[HSE06 hybrid DFT] orthorhombic MnO5V2 (Cmcm): largest atom-resolved magnetic moment = 4.14 μB, saturation magnetisation μ_0M_s = 0.00 T, energy advantage of parallel spin alignment over the best alternative arrangement = -12 meV per magnetic atom
[r2SCAN meta-GGA] trigonal Ba3IrNiO9Ru (P-3m1): largest atom-resolved magnetic moment = 1.72 μB, saturation magnetisation μ_0M_s = 0.06 T, absolute DOS spin polarization at E_F = 100 %, energy advantage of parallel spin alignment over the best alternative arrangement = -12 meV per magnetic atom
[r2SCAN+rVV10] monoclinic CuH6O6Sr2 (P2_1/c) (remark: the magnetic order is undecided): largest atom-resolved magnetic moment = 0.68 μB, saturation magnetisation μ_0M_s = 0.00 T, energy advantage of parallel spin alignment over the best alternative arrangement = 0.0 meV per magnetic atom
[r2SCAN+U] ZnMnF5 (C2/c): largest atom-resolved magnetic moment = 3.28 μB, saturation magnetisation μ_0M_s = 0.00 T, energy advantage of parallel spin alignment over the best alternative arrangement = -13 meV per magnetic atom
[r2SCAN meta-GGA] cubic PbRh2Sc (Fm-3m): largest atom-resolved magnetic moment = 0.39 μB, saturation magnetisation μ_0M_s = 0.13 T, absolute DOS spin polarization at E_F = 28 %, energy advantage of parallel spin alignment over the best alternative arrangement = 15 meV per magnetic atom
[r2SCAN+U+rVV10] triclinic Fe9O10 (P-1): largest atom-resolved magnetic moment = 3.91 μB
[r2SCANh] orthorhombic CrNiS4Ti (Imma): largest atom-resolved magnetic moment = 2.79 μB, saturation magnetisation μ_0M_s = 0.19 T
[r2SCAN+U] LaCu3Fe4O12 (Im-3): largest atom-resolved magnetic moment = 3.92 μB, saturation magnetisation μ_0M_s = 0.00 T, energy advantage of parallel spin alignment over the best alternative arrangement = -186 meV per magnetic atom [expt.: ordered moment 4 μB (for Fe, 50 K, neutron powder diffraction)]
[r2SCAN+U] monoclinic MnO7P2Sr (P2_1/c): largest atom-resolved magnetic moment = 4.17 μB, saturation magnetisation μ_0M_s = 0.00 T, energy advantage of parallel spin alignment over the best alternative arrangement = -1 meV per magnetic atom
[r2SCAN meta-GGA] orthorhombic Co3CuDy3 (Cmcm) (remark: 4f moments left out): largest atom-resolved magnetic moment = 1.43 μB, saturation magnetisation μ_0M_s = 0.00 T, absolute DOS spin polarization at E_F = 0.00 %, energy advantage of parallel spin alignment over the best alternative arrangement = -46 meV per magnetic atom
[r2SCAN+rVV10] Fe2AuGaTe4 (I-42m): largest atom-resolved magnetic moment = 3.23 μB, saturation magnetisation μ_0M_s = 0.00 T, energy advantage of parallel spin alignment over the best alternative arrangement = -171 meV per magnetic atom
[r2SCAN+rVV10] tetragonal CuFe2GaTe4 (I-42m): largest atom-resolved magnetic moment = 3.23 μB, saturation magnetisation μ_0M_s = 0.00 T, energy advantage of parallel spin alignment over the best alternative arrangement = -187 meV per magnetic atom
[r2SCAN meta-GGA] Ni5O6 (C2/m): largest atom-resolved magnetic moment = 1.56 μB, saturation magnetisation μ_0M_s = 0.00 T, energy advantage of parallel spin alignment over the best alternative arrangement = -89 meV per magnetic atom
[r2SCAN meta-GGA] trigonal H6K2LiRu (P-3m1) (remark: the magnetic order is undecided): largest atom-resolved magnetic moment = 0.51 μB, saturation magnetisation μ_0M_s = 0.08 T, energy advantage of parallel spin alignment over the best alternative arrangement = 0.0 meV per magnetic atom
[r2SCAN+U] cubic Cu3Mn4O12Sr (Im-3): largest atom-resolved magnetic moment = 2.61 μB, saturation magnetisation μ_0M_s = 0.55 T, energy advantage of parallel spin alignment over the best alternative arrangement = -60 meV per magnetic atom
[r2SCAN meta-GGA] tetragonal B4CaFe4 (P4_2/n): largest atom-resolved magnetic moment = 1.82 μB, saturation magnetisation μ_0M_s = 0.00 T, absolute DOS spin polarization at E_F = 0.00 %, energy advantage of parallel spin alignment over the best alternative arrangement = -99 meV per magnetic atom
[r2SCAN meta-GGA] tetragonal SbTi3 (I4/mcm) (remark: the magnetic order is undecided): largest atom-resolved magnetic moment = 0.28 μB, saturation magnetisation μ_0M_s = 0.00 T, absolute DOS spin polarization at E_F = 0.00 %, energy advantage of parallel spin alignment over the best alternative arrangement = -1 meV per magnetic atom
[r2SCAN meta-GGA] hexagonal As7Cu9La2Mn3 (P-6) (remark: the magnetic order is undecided): largest atom-resolved magnetic moment = 4.13 μB, saturation magnetisation μ_0M_s = 0.17 T, absolute DOS spin polarization at E_F = 21 %, energy advantage of parallel spin alignment over the best alternative arrangement = -101 meV per magnetic atom
[r2SCAN+U] tetragonal CaO9V4 (P4/n) (remark: the magnetic order is undecided): largest atom-resolved magnetic moment = 0.70 μB, saturation magnetisation μ_0M_s = 0.00 T, energy advantage of parallel spin alignment over the best alternative arrangement = -3 meV per magnetic atom
[r2SCAN+U+rVV10] sarcopside-type Ni3O8P2 (P2_1/c) (remark: the magnetic order is undecided): largest atom-resolved magnetic moment = 1.72 μB, saturation magnetisation μ_0M_s = 0.17 T, energy advantage of parallel spin alignment over the best alternative arrangement = -5 meV per magnetic atom
[r2SCAN meta-GGA] tetragonal Co4FeNi4 (I4/mmm): largest atom-resolved magnetic moment = 2.97 μB, saturation magnetisation μ_0M_s = 1.54 T, absolute DOS spin polarization at E_F = 73 %, energy advantage of parallel spin alignment over the best alternative arrangement = 123 meV per magnetic atom
[r2SCAN meta-GGA] orthorhombic Fe2GeRh5 (Pbam): largest atom-resolved magnetic moment = 3.44 μB, saturation magnetisation μ_0M_s = 1.07 T, absolute DOS spin polarization at E_F = 5 %, energy advantage of parallel spin alignment over the best alternative arrangement = 70.9 meV per magnetic atom
[r2SCAN meta-GGA] YUS2 (R-3m): largest atom-resolved magnetic moment = 2.43 μB, saturation magnetisation μ_0M_s = 0.40 T, absolute DOS spin polarization at E_F = 24 %, energy advantage of parallel spin alignment over the best alternative arrangement = 7 meV per magnetic atom
[r2SCAN meta-GGA] cubic Ga3Mn (Pm-3m): largest atom-resolved magnetic moment = 3.87 μB, saturation magnetisation μ_0M_s = 0.70 T, absolute DOS spin polarization at E_F = 7 %, energy advantage of parallel spin alignment over the best alternative arrangement = 15 meV per magnetic atom